Computed values

HSE03 run on Al2GaP2As (I4mm), +1% biaxial strain in the (110) plane finished: calculated band gap = 0.00 eV
LDA run on NOClF4 (I4cm) finished: calculated band gap = 1.54 eV
PBEsol+DMFT run on ScRh4In3 (R-3m) finished: calculated band gap = 0.00 eV
AM05 run on rocksaline MgWN2 finished: calculated band gap = 1.04 eV
HSE06 run on Ir1 Sn1 Te4 (No. 10), ordered, space group P2/m, 67% unlike pairs finished: calculated band gap = 0.00 eV
r²SCAN run on manganese aluminum boride MAB phase (No. 65), ferromagnetic alignment finished: calculated band gap = 0.00 eV; vs measured: Mn2AlB2 (Cmmm): band gap = 0 eV (metallic, no gap)
HSE06 run on Pt1 V3 (No. 221) finished: calculated band gap = 0.00 eV; vs measured: Pt1 V3 (A15, Pm-3n): band gap = 0 eV (a metal, no gap)
r²SCAN run on copper zinc germanium selenide (No. 31), +1.6% (100) biaxial strain (remark: doubtful: the gap is so narrow that the bands may be crossed or inverted) finished: calculated band gap = 0.12 eV; vs measured: unstrained Cu2ZnGeSe4 (phase not stated): band gap = 1.63 eV (direct)
PBEsol run on Pt2Ge2TeSe (P21), +1% uniaxial strain along [010] (remark: doubtful: the gap is so narrow that the bands may be crossed or inverted) finished: calculated band gap = 0.12 eV
HSE12 run on Al1 Au4 Ga3 O8 (No. 1) finished: calculated band gap = 1.37 eV
HSE06 run on MgCd2SnO4 (Imm2), at 5 GPa finished: calculated band gap = 0.00 eV
HSE06 run on O3 Y1 (No. 63), keeping the LaO3 lattice finished: calculated band gap = 0.00 eV
r²SCAN run on 6H-zinc sulfide, uniaxially strained by +3% along [11-20] finished: calculated band gap = 2.62 eV; vs measured: unstrained ZnS (6H, P63mc): band gap = 3.84 eV
r²SCAN run on Ca1 O4 (No. 15) finished: calculated band gap = 0.00 eV
r2SCAN+SOC run on Al5 Ir1 Ta2 (No. 12), uniaxially strained by +3.6% along [010] finished: calculated band gap = 0.00 eV
vdW-DF run on Pb1 S2 Zn1 (No. 166), at 1.5 gigapascals finished: calculated band gap = 0.48 eV